formula  space group  case  expt.  method  result
ZnGeN2  R-3m, no. 166  -  ZnGeN2 (Pna21): volume = 11.40 Å³/atom (diffraction)  PET-OMAD-S+D3(BJ) (machine-learned potential)  V/N 9.3 Å³/atom
TiSiC2  P-4m2, no. 115  -  -  DFT-PBEsol  directional harmonic mean hole mass ⟨1/mh*⟩⁻¹ 1.191 mₑ; G_VRH 57.20 GPa; E_VRH 156.0 GPa; elastic stiffness c11 359.9 GPa; elastic stiffness c12 67.09 GPa
CaAl2C2  P-3m1, no. 164  (0001)-plane biaxial strain: -3.6%  -  DFT-r2SCAN  V/N 12.2 Å³/atom
Nb3Ga2  P4/mbm  -  volume = 16.77 Å³/atom (diffraction)  DFT-PBEsol  V/N 16.4 Å³/atom